With r2SCAN+D3(BJ), we obtain for Sr4GeSeI2 (P2/m) a mean atomic volume of 35.9 A^3/atom.

Calculations on Rh₅CuCe₂B₂ (I4/mmm) with PBEsol yield a mean atomic volume of 14.6 A^3/atom.

With PBEsol, we obtain for Lu2TeS (R-3m) a mean atomic volume of 22.3 A^3/atom.

With MS-PBEl, we obtain for Zn₅RuSc (P4/mmm) ((001)-plane biaxial strain: +1.2%) (remark: doubtful: the differences between the cells may be largely numerical noise or rounding) a mean atomic volume of 17.0 A^3/atom.

Calculations on B2 VRu (Pm-3m) (at 12 GPa) with HISS yield a mean atomic volume of 12.5 A^3/atom. In experiments on VRu (Pm-3m) at ambient pressure, the volume is 13.50 Å³/atom (diffraction).

With PBEsol+D3(BJ), we obtain for BiSF (P3m1) a mean atomic volume of 18.7 A^3/atom.

Calculations on In₃Zr₂Sc (Cmmm) with MACE-MPA-0 (machine-learned potential) yield a mean atomic volume of 22.2 A^3/atom.

With AM05, we obtain for CdPtLa₂Mg₄ (Amm2) a mean atomic volume of 24.2 A^3/atom.